Simulation summary

Compound  Symmetry  Method  V/N [Å³ per atom]  measured
chalcopyrite AgAlSe2  I-42d  HSEsol  24.0  volume 23.83 Å³/atom (diffraction)
AlTe  #194  r2SCAN+rVV10  31.4  -
Ga2Cu2Te3S  #5  HSEsol  24.3  -
CeBa3Se7  #44  r2SCAN+rVV10  30.9  -
InNaTe2  #122  r2SCAN+rVV10  37.2  InNaTe2 (I4/mcm): volume 31.53 Å³/atom (diffraction)
MnSe2O6  #14  r2SCAN meta-GGA  14.0  -
Zn2SrN2  #164  HSE06 hybrid DFT  13.4  -
Ni2Sc6Si  #189  r2SCAN meta-GGA  19.4  -
Y4O4S3  #38  r2SCAN+rVV10  16.7  -
CuRuY  #62  r2SCAN meta-GGA  17.9  -
IrTi5  #65  r2SCAN+D4  16.1  -
TiHf2O6  #136  HSE06 hybrid DFT  11.8  -
zircon-type CrYO4  -  r2SCANh  13.1  volume 13.17 Å³/atom (diffraction)
γ-Sr2GeSe4  -  r2SCAN meta-GGA  29.4  volume 28.70 Å³/atom (diffraction)
V4Fe2O13  #14  r2SCAN+U  14.8  volume 14.63 Å³/atom (153 K, diffraction)
TlBi25O39  P1  r2SCAN+rVV10  16.3  -
Pd6TiLi  #123  r2SCAN meta-GGA  14.6  -
Hg2MgTe3  #44  r2SCAN+rVV10  34.2  -
Ba3VO6  Cmc21  r2SCAN meta-GGA  19.8  -
V2TiC  #65  r2SCAN meta-GGA  12.3  -
V6Sr8O19  #5  r2SCAN+U  12.8  -
Ni3Ca2O8  #12  r2SCAN meta-GGA  11.1  -
Ga2Au2Sr  #129  r2SCAN meta-GGA  21.4  -
GaLaTe2  #166  HSEsol  33.3  -
Co2FeSc  #166  r2SCAN meta-GGA  13.6  -
Ba2HfTiO6  P4mm  HSE06 hybrid DFT  13.7  -
Lu2WO6  P42/mnm  r2SCAN meta-GGA  12.9  Lu2WO6 (P2/c): volume 11.96 Å³/atom (300 K, diffraction)
ilmenite-type TiZnO3  -  vdW-DF3-opt2  10.4  -
Zn3TeS2  #9  r2SCAN meta-GGA  22.3  -
Mo3Zn3N  Fd-3m  r2SCAN meta-GGA  12.7  -
GaMnV6  #123  r2SCAN meta-GGA  13.2  -
CoFe7  #229  r2SCAN meta-GGA  11.5  -